Computed values

r2SCAN gives lutetium copper silicide (LuCuSi) [P6₃/mmc, #194] an energy of formation of -0.68 eV/atom.
r2SCAN gives Ba₁₆Zn₈OsW₇O₄₈ [Fm3̄m, #225] an energy of formation of -2.63 eV/atom.
r2SCAN gives strontium scandium germanide (SrSc₁₅Ge₃₂) [Cm, #8] an energy of formation of -0.54 eV/atom.
r2SCAN predicts that TcCo₅In₂ intermetallic [I4/mmm, #139] has an energy of formation of 0.16 eV/atom.
r2SCAN+rVV10 predicts that AgBiOTe [P4/nmm] has an energy of formation of -0.66 eV/atom.
HSE06+D3 gives As₂Se₃ [P2₁/c, #14] an energy of formation of -0.12 eV/atom. When it is measured, the formation enthalpy is -86.11 kJ/mol (powder, 298.15 K, fluorine combustion calorimetry).
HSE06 gives antifluorite Mg2Ge [Fm-3m] an energy of formation of -0.32 eV/atom. In the lab, it shows a formation enthalpy of -115.2 kJ/mol, or -0.398 eV/atom (cubic, 298 K).
r2SCAN+rVV10 gives magnesium zinc phosphide (MgZn₂P₂) [P3̄m1, #164] an energy of formation of -0.48 eV/atom.
r2SCAN gives scandium platinum silicide (ScPtSi) [Pnma, #62] an energy of formation of -1.27 eV/atom.
r2SCAN+rVV10 gives silver cadmium tin telluride (Ag₂CdSnTe₄) [I4̄, #82] an energy of formation of -0.23 eV/atom.
HSE06 predicts that ordered Rb₀.₇₅Li₀.₂₅NbP₂O₈ [P1, #1] has an energy of formation of -2.51 eV/atom.
r2SCAN+rVV10 gives AgCu₂AsTe₄ [I4̄2m, #121] an energy of formation of -0.02 eV/atom.
r2SCAN gives copper gallium oxide (Cu₃GaO₆) [C2/m, #12] an energy of formation of -0.81 eV/atom.
HSE06 gives aluminum titanium tungsten oxide (Al₁₅TiW₈O₄₈) [P312, #149] an energy of formation of -2.62 eV/atom.
r2SCAN gives Y₄RhGa₃ intermetallic [Pmm2, #25] an energy of formation of -0.75 eV/atom.
r2SCAN predicts that TlGaSe2 [I4/mcm] has an energy of formation of -0.14 eV/atom.
r2SCAN gives AlSiCN [Pmn2₁, #31] an energy of formation of -0.91 eV/atom.
r2SCAN+rVV10 predicts that barium lanthanum telluride (BaLa₅Te₈) [I4̄, #82] has an energy of formation of -1.91 eV/atom.
r2SCAN predicts that ordered Hf₀.₈Zr₀.₂N [R3̄m, #166] has an energy of formation of -1.79 eV/atom.
r2SCAN gives hafnium tantalum nitride (HfTaN) [P3̄m1, #164] an energy of formation of -1.16 eV/atom.
r2SCAN+rVV10 predicts that IrTeI [Pmmn, #59] has an energy of formation of -0.22 eV/atom.
r2SCAN+rVV10 predicts that BaSrInNbO₆ [F4̄3m, #216] has an energy of formation of -2.95 eV/atom.
r2SCANh predicts that Mg15CdTa8N24 [P1] has an energy of formation of -1.22 eV/atom.
r2SCAN+rVV10 gives ordered Mg₀.₂₅Zn₀.₇₅S [P4̄3m, #215] an energy of formation of -1.13 eV/atom.
r2SCAN gives SmNi₃Zn₉ intermetallic [C2/m, #12] an energy of formation of -0.29 eV/atom.
r2SCAN+rVV10 gives Cs2AgVS4 [Fddd] an energy of formation of -1.17 eV/atom.
r2SCAN predicts that La₃PbSn₆ intermetallic [Cmmm, #65] has an energy of formation of -0.66 eV/atom.
r2SCAN+rVV10 predicts that indium aluminum phosphide (InAl₂P₃) [Cc, #9] has an energy of formation of -0.60 eV/atom.
r2SCAN gives thorium cobalt germanide (ThCo₂Ge₂) [I4/mmm, #139] an energy of formation of -0.57 eV/atom.
r2SCAN+rVV10 predicts that (NO₂)₈Pt(AsF₆)₇F₆ [P1̄, #2] has an energy of formation of -1.62 eV/atom.
r2SCAN+U gives popovite (Cu₅O₂(AsO₄)₂) an energy of formation of -1.08 eV/atom.
r2SCAN+rVV10 predicts that NH₄Be₂(BO₃)F₂ [R3, #146] has an energy of formation of -2.09 eV/atom.